Calculated properties

crystal  symmetry  case  theory  remark  result  measured
Hf₂W₂AlC₃  P3̄m1  -  GGA-PBE  -  volume 13.4 Å³ per atom  -
Al2TaSbO8  Cm  -  GGA-PBEsol  doubtful  hole mass (harmonic mean over directions) 3.275 m_e  -
cuprite Cu₂O  -  under biaxial strain of -1.2% in the (001) plane  MS2  -  electron effective mass 0.97 electron masses  unstrained Cu2O (Pn-3m): electron mass 1 m_e
Al4ZrC4  P-3m1  +1% uniaxial strain along [1-100]  r²SCAN  -  volume 11.9 Å³ per atom  -
Fe₂CoPd  P4/mmm  -  GGA-PBE  -  magnetic moment 1.93 μB per atom  -
Mo₃SnS₄Se₄  Pmm2  under biaxial strain of -2.25% in the (010) plane  PBE+D3(BJ)  doubtful  density of states within about 0.4 eV of the Fermi level 0.245 states/eV per atom; energy relative to the unstrained cell 10.85 meV/atom  -
As₂O₃  -  sheet  GGA-PBEsol  -  lattice constant a 4.574 Å; lattice constant b 16.31 Å; mean distance to the nearest neighbour 1.804 Å; height between the outermost atoms 2.174 Å  -
Hf2Zr3O10  C2/m  +4.5% shear strain between [001] and [010]  r²SCAN  doubtful  hole mass (harmonic mean over directions) 0.713 m_e  -
cubic ZnTe  -  uniaxially strained by -4.5% along [110]  GGA-PBE  doubtful  mean electronic relative permittivity 9.061  unstrained ZnTe (zincblende, F-43m): electronic permittivity 7.3
MoSe₂  -  sheet, in-plane εxx = εyy = +1.5%  PET-OMAD-S (machine-learned potential)  without LO-TO splitting  highest zone-center phonon 350 cm⁻¹  -
MnFeCoNi  Amm2  -  GGA-PBE  -  spin polarisation near the Fermi level -59.29 %; largest spin moment on one atom 3.156 μB  -
Ta₂NbN₃  Imm2  Imm2-type order, 50% pairs of dissimilar atoms  GGA-PBE  -  density of states within about 0.4 eV of the Fermi level 0.079 states/eV per atom  -
LuGa₃O₆  Cm  -  rSCAN  -  hole mass (harmonic mean over directions) 1.140 m_e  -
YYbAl₂O₆  P3̄m1  sheared by +3.6% between the [11̄00] and [0001] axes  SevenNet-0 (machine-learned potential)  -  energy relative to the unstrained cell 3.249 meV/atom; shear stress 2.444 GPa  -
WMo₂S₆  -  sheet  GGA-PBE  -  hole mass (harmonic mean over directions) 0.707 m_e  -
HfNb₃N₄  Imm2  under biaxial strain of +2% in the (100) plane  PET-OMat-S (machine-learned potential)  -  volume 11.4 Å³ per atom  -
fluorite-type AuAl₂  -  at p = 12 GPa  GGA-PBEsol  -  lattice constant a 5.833 Å; density 8.398 g/cm³; mean distance to the nearest neighbour 2.526 Å; shortest distance from Au to its first shell of neighbours 2.526 Å; longest distance from Au to its first shell of neighbours 2.526 Å; change in volume -8.182 %  AuAl2 (C1, Fm-3m) at ambient pressure: density 7.5 g/cm³; AuAl2 (face-centred cubic, Fm-3m) at ambient pressure: a = 6 Å
TiAg  P4/nmm  with the lattice vectors of TiCd  GGA-PBE  -  density of states within about 0.2 eV of the Fermi level 0.707 states/eV per atom  -
WCrGe2Si2  Amm2  -  GGA-PBE  -  longest distance from W to its first shell of neighbours 2.737 Å  -
MnS  P6₃/mmc  -  LDA (VWN)  doubtful  density of states within about 0.2 eV of the Fermi level 0.447 states/eV per atom  -
TiO2  P3221  -1.6% biaxial strain in the (0001) plane  LAK  -  energy relative to the unstrained cell 2.279 meV/atom; mean in-plane stress, positive in tension -1.003 GPa  -
NiAgCuAl  F-43m  -  MS2  -  density of states within about 0.2 eV of the Fermi level 0.391 states/eV per atom; mean Fermi velocity 8.672 10⁵ m/s  -
CrTiCN  Pmmm  sheared by +3% between the [010] and [001] axes  GGA-PBEsol  -  density of states within about 0.4 eV of the Fermi level 0.245 states/eV per atom; largest spin moment on one atom 2.048 μB; energy relative to the unstrained cell 4.763 meV/atom; shear stress 5.561 GPa  -
γ-CuBr  F4̄3m  uniaxially strained by +2% along [111]  GFN1-xTB (tight binding)  without LO-TO splitting  highest zone-center phonon 168 cm⁻¹  unstrained CuBr (F-43m): highest zone-centre phonon 135 cm⁻¹ (77 K, inelastic neutron scattering)